Simulation summary

Formula  Symmetry  System  Theory  Calculated lowest direct band-gap energy E_dir [eV]  observed
Al3BN4  P3m1  pressure: 4 GPa  PBE  4.362  -
ordered Sn0.2Si0.8  Imma  -  r²SCAN  0.214  -
Cd2InGaO5  P63/mmc  -  PBE  0.277  -
β-Mg3As2  P-3m1  -2% biaxial strain in the (10-10) plane  revTPSS  1.145  unstrained Mg3As2 (cubic, Ia-3): band gap = 2.6 eV
ordered Sn0.25Ge0.75Te  C2/m  -  PBE  0.333  -
AlGaO3  R3c  -  HSE06@PBE  5.383  AlGaO3 (alloy, R-3c): band gap = 6.45 eV (film, XPS energy-loss onset)
Al7P3As4  C2  +2% (001) biaxial strain  HSE06@PBE  2.343  -
Al3PAsSb  Imm2  -  HSE06  1.928  -
tetragonal zirconium dioxide  -  -  PW91  4.122  ZrO2 (tetragonal, P42/nmc): smallest direct gap = 5.87 eV (film, nanostructure, 5 nm layers in Al2O3 nanolaminate, Al2O3 absorption subtracted, optical transmission and reflection)
WMo3Se3Te5  P3m1  -  PBE  0.587  -
beta-Y2Si2O7  C2/m  -  PBEsol0  7.143  -
WZ aluminum arsenide  -  -  r2SCAN0  3.487  AlAs (zinc blende, F-43m): smallest direct gap = 2.9 eV (photoresponse of surface barrier contact)